Simulation summary

Hf3TaS2Se6 in P2/m, sheet, 1 layer
functional: r2SCAN+D3(BJ)
average nearest-neighbor distance ⟨d_NN⟩: 2.583 angstrom
distance between the outermost atomic planes: 3.279 angstrom
lattice parameter along the a axis: 3.653 angstrom
unit-cell edge length b: 12.68 angstrom

Al₂Rh₂Ca in P4/mbm, no. 127
functional: DFT (PBEsol)
lowest zone-center optical phonon frequency (negative if imaginary): -29.00 cm-1

PtLa₃Te₂ in I4/mmm, no. 139, (100) surface plane, slab thickness = 8.9 Å
functional: hybrid DFT (HSE06)
remark: doubtful: it includes the strain energy of another functional's geometry
surface energy per unit area: 0.77 J m-2

Ge5Si5C2 in P1, Ga substituting for Si (site 5 of 5), 1 in 10
functional: GFN1-xTB (tight binding)
DOS within ~0.4 eV of E_F: 0.186 states/eV per atom

Ni₃PtSr₂Sb₄ in P4̄m2, no. 115, Pt(Sb)[0] (site 2 of 3), 30-atom simulation cell, with respect to the elemental phases
functional: DFT (PBEsol)
defect formation enthalpy ΔH_f: 0.57 eV

Cu6Ru6NbIr3 in P3m1
functional: PET-OMat-S (machine-learned potential)
ΔE_f: 0.09 eV/atom

Mn₆ZrGe₆ in P6/mmm, no. 191
functional: DFT (PBEsol)
net magnetic moment μ: 0.88 μB per atom

Ga₂InP₂Sb in Cm, no. 8
functional: MACE-MPA-0 (machine-learned potential)
ΔE_f: -0.23 eV/atom

cryolite (AlNa₃F₆), Ge(Al), sublattice concentration 1/4
functional: DD-r2SCANH
calculated max. energy gap near E_F: 6.639 eV
calculated E_LUMO − E_HOMO: 5.292 eV
net magnetic moment of the simulation cell (spin only): 1 μB
maximum spin magnetic moment on a single atom: 0.337 μB

Zr₃HfO in Pm3̄m, no. 221
functional: DFT (PBEsol)
polycrystalline Poisson's ratio ν (Hill average): 0.277
longitudinal sound speed in the polycrystalline material: 5.266 km/s
v_t (polycrystal): 2.924 km/s
Debye temperature from elastic constants: 369.7 K

NaSeAsS in Cc, no. 9, Rb(Na), sublattice concentration 1/8
functional: HISS
calculated max. energy gap near E_F: 1.992 eV
calculated E_LUMO − E_HOMO: 1.992 eV

GaCo₄Se₈ in F4̄3m, no. 216, (001) surface plane, slab thickness = 5.0 Å
functional: hybrid DFT (HSE06)
DOS within ~0.2 eV of E_F: 0.390 states/eV per atom

Zn₃CdSe₂Te₂ in Cm, no. 8, (010) surface plane, slab thickness = 8.4 Å
functional: MACE-MPA-0 (machine-learned potential)
surface energy per unit area: 0.19 J m-2

NpLi₃O₄ in Fmmm, no. 69, Ca(Li) (site 1 of 3), sublattice concentration 1/12
functional: PBEsol+SOC
remark: doubtful: the moment doesn't fit the electron count, so bands are partly filled on this k-mesh
net magnetic moment of the simulation cell (spin only): 7.693 μB
maximum spin magnetic moment on a single atom: 2.049 μB
largest magnitude of the atomic orbital moment μ_L: 1.805 μB

MgSrBaSi₂O₇ in P2₁, no. 4
functional: DFT (r2SCAN)
remark: doubtful
m_h* (harmonic average over directions): 4.648 mₑ

GaAlCl4 in P21/c, (001) surface, 9.4 Å film
functional: vdW-DF3-opt2
remark: doubtful: it includes the strain energy of another functional's geometry
surface energy per unit area: 0.15 J m-2

Zr₂Hf₆N in Fm3̄m, no. 225, (111) surface plane, slab thickness = 15.4 Å
functional: DFT (PBEsol)
surface energy per unit area: 1.91 J m-2

AlMn in I4₁/amd, no. 141, (101) surface plane, slab thickness = 13.2 Å
functional: PET-OMat-S (machine-learned potential)
surface energy per unit area: 2.09 J m-2

Sn₂PbS₂Se in Cmc2₁, no. 36, (110) surface plane, slab thickness = 11.3 Å
functional: DFT (LDA)
remark: doubtful: the cell's symmetry or starting geometry may have kept it from a lower structure
electron affinity: 3.75 eV

LuPo in Fm-3m, Zr substituting for Lu, 1 in 16
functional: r2SCAN+D3(BJ)
DOS within ~0.4 eV of E_F: 0.669 states/eV per atom

AgCuTl2Cl6 in I4/mmm, (100) surface, 10.3 Å film
functional: DFT (r2SCAN)
DOS within ~0.2 eV of E_F: 0.175 states/eV per atom

Al₂GaAsSb₂ in I4̄m2, no. 119, (100) surface plane, slab thickness = 4.2 Å
functional: DFT (PBEsol)
electron affinity: 3.83 eV

TiSi7C8 in Cm, neutral C vacancy (site 1 of 8), 32-atom cell, from the pure elements
functional: r2SCAN+D3(BJ)
defect formation enthalpy ΔH_f: 4.71 eV

AuPdSrSi₂ in I4̄m2, no. 119, (100) surface plane, slab thickness = 8.7 Å
functional: hybrid DFT (HSE06)
remark: doubtful: it includes the strain energy of another functional's geometry
surface energy per unit area: 1.00 J m-2

NbScGe, film with its surfaces parallel to the (001) planes, slab thickness of about 7 Å, indexed in the ordered cell, Sc atoms nearest the surface replaced with La
functional: BEEF-vdW
DOS within ~0.2 eV of E_F: 0.971 states/eV per atom

Au₄Pd₃Ti₂ in C2/m, no. 12
functional: DFT (LDA)
mean atomic volume: 15.2 Å3/atom

SbTeSe in C2/m, no. 12, (100) surface plane, slab thickness = 6.3 Å
functional: HSE12s
calculated bandgap: 0.00 eV

Ga₂In₂BAs₅ in R3m, no. 160
functional: PET-MAD-S 1.6 (machine-learned potential)
remark: without LO-TO splitting
highest optical phonon frequency at Γ: 623 cm-1

BiAgSrSe₃ in P2₁/m, no. 11, (010) surface plane, slab thickness = 6.3 Å
functional: hybrid DFT (HSE06)
electron affinity: 3.62 eV

InAg₂Mg₈ in Imm2, no. 44, Cd(In), sublattice concentration 1/4
functional: hybrid DFT (HSE06)
energy of substitution: 0.06 eV

Ag₂LaSi₂ in I4/mmm, no. 139
functional: PET-OMat-S (machine-learned potential)
mean atomic volume: 19.9 Å3/atom
experimental value: volume = 19.63 Å³/atom (diffraction)

HgZn3Se2Te2 in P3m1
functional: MS-B86bl
calculated E_LUMO − E_HOMO: 0.000 eV